Simulation summary

Compound; Space group; System; Theory; Result; measured
Pd6GeSi2; P-6; under biaxial strain of +3% in the (0001) plane; DFT (PBE); "unit-cell edge length a 6.822 angstrom; unit-cell edge length c 3.323 angstrom; mass density 9.511 g/cm^3; average nearest-neighbor distance 2.500 angstrom; minimum first-shell coordination distance d_min of Pd 2.449 angstrom; longest center-to-vertex distance in the Pd coordination polyhedron 2.947 angstrom"; -
Fe2Pt3Ni3; C2/m; under biaxial strain of -1% in the (001) plane; DFT (PBE); "unit-cell edge length a 17.23 angstrom; unit-cell edge length b 2.669 angstrom; unit-cell edge length c 4.540 angstrom; mass density 13.95 g/cm^3; average nearest-neighbor distance 2.565 angstrom; minimum first-shell coordination distance d_min of Pt 2.584 angstrom"; -
AgFe5O8; Pmna; -; PBE+U; "unit-cell edge length a 6.092 angstrom; unit-cell edge length b 6.125 angstrom; unit-cell edge length c 8.597 angstrom"; -
Sn2OF2; C2/m; -1% biaxial strain in the (001) plane; rev-vdW-DF2; "unit-cell edge length a 9.118 angstrom; unit-cell edge length b 7.828 angstrom; unit-cell edge length c 5.224 angstrom; mass density 5.246 g/cm^3; average nearest-neighbor distance 2.139 angstrom; minimum first-shell coordination distance d_min of O 2.079 angstrom"; "Sn2OF2 (C2/m): a = 9.296, b = 8.076, c = 5.074 Å (diffraction structure determination, on the paper's own axes); unstrained Sn2OF2 (C2/m): density = 5.11 g/cm³ (single crystal, measured density)"
TaNbSSe3; P3m1; under biaxial strain of +1.5% in the (0001) plane; PBE+D3(BJ); "unit-cell edge length a 3.445 angstrom; unit-cell edge length c 24.15 angstrom; mass density 7.263 g/cm^3; average nearest-neighbor distance 2.561 angstrom; minimum first-shell coordination distance d_min of S 2.481 angstrom; longest center-to-vertex distance in the S coordination polyhedron 2.484 angstrom"; -
cubic SrTiO3; Pm-3m; at 3 GPa; DFT (PBE); "unit-cell edge length a 3.919 angstrom; mass density 5.063 g/cm^3; average nearest-neighbor distance 2.122 angstrom"; "SrTiO3 (Pm-3m) at ambient pressure: density = 5.117 g/cm³ (single crystal); SrTiO3 (cubic perovskite, Pm-3m) at ambient pressure: a = 3.9 Å (ceramic, 298 K, powder XRD)"
Ge2BiSbS5; R3m; uniaxial strain ε = +4.5% along [1-100]; rev-vdW-DF2; "unit-cell edge length a 3.985 angstrom; unit-cell edge length c 48.31 angstrom; mass density 4.919 g/cm^3; average nearest-neighbor distance 2.628 angstrom; minimum first-shell coordination distance d_min of Bi 2.699 angstrom; longest center-to-vertex distance in the Bi coordination polyhedron 3.013 angstrom"; -
AuBr; -; sheet, +1.5% uniaxial strain in its plane, at right angles to a shortest lattice vector; DFT (PBEsol); "unit-cell edge length a 5.811 angstrom; unit-cell edge length b 5.889 angstrom; z_max − z_min of the atomic positions 4.040 angstrom"; -
ordered MnS0.5Se0.5; P-6m2; -; DFT (PBEsol); "unit-cell edge length a 3.527 angstrom; unit-cell edge length c 5.950 angstrom; mass density 5.722 g/cm^3; average nearest-neighbor distance 2.495 angstrom; minimum first-shell coordination distance d_min of Mn 2.466 angstrom; longest center-to-vertex distance in the Mn coordination polyhedron 2.783 angstrom"; -
Li2TaNbO6; R-3; -1.5% uniaxial strain along [11-20]; DFT (PBEsol); "unit-cell edge length a 5.154 angstrom; unit-cell edge length c 13.79 angstrom; mass density 6.077 g/cm^3; average nearest-neighbor distance 1.971 angstrom; minimum first-shell coordination distance d_min of Nb 1.971 angstrom; longest center-to-vertex distance in the Nb coordination polyhedron 1.982 angstrom"; -
Ti3Co3Ge2Si; P-6; -; DFT (PBEsol); "unit-cell edge length a 6.032 angstrom; unit-cell edge length c 3.726 angstrom; mass density 6.985 g/cm^3; average nearest-neighbor distance 2.396 angstrom"; -
CuZn2GaSe4; R3m; under biaxial strain of -1% in the (0001) plane; DFT (r2SCAN); "unit-cell edge length a 3.975 angstrom; unit-cell edge length c 39.30 angstrom; mass density 5.372 g/cm^3; average nearest-neighbor distance 2.400 angstrom; minimum first-shell coordination distance d_min of Se 2.336 angstrom; longest center-to-vertex distance in the Se coordination polyhedron 2.627 angstrom"; -
GaB4N3P2; R3m; under biaxial strain of +3% in the (0001) plane; DFT (PBEsol); "unit-cell edge length a 3.050 angstrom; unit-cell edge length c 36.44 angstrom; mass density 3.682 g/cm^3; average nearest-neighbor distance 1.683 angstrom; minimum first-shell coordination distance d_min of Ga 1.910 angstrom; longest center-to-vertex distance in the Ga coordination polyhedron 1.910 angstrom"; -
MoCr2Si6; C222; +1% biaxial strain in the (001) plane; DFT (PBE); "unit-cell edge length a 4.550 angstrom; unit-cell edge length b 7.832 angstrom; unit-cell edge length c 6.406 angstrom; mass density 5.360 g/cm^3; average nearest-neighbor distance 2.479 angstrom; minimum first-shell coordination distance d_min of Mo 2.552 angstrom"; -
TiNbAlC; P-3m1; -; DFT (PBEsol); "unit-cell edge length a 3.062 angstrom; unit-cell edge length c 13.77 angstrom; mass density 5.338 g/cm^3; average nearest-neighbor distance 2.314 angstrom"; -
MgY2CrO6; P2_1/c; -; PBE+U; "unit-cell edge length a 5.289 angstrom; unit-cell edge length b 5.613 angstrom; unit-cell edge length c 9.263 angstrom; conventional-cell β 124.8 deg"; -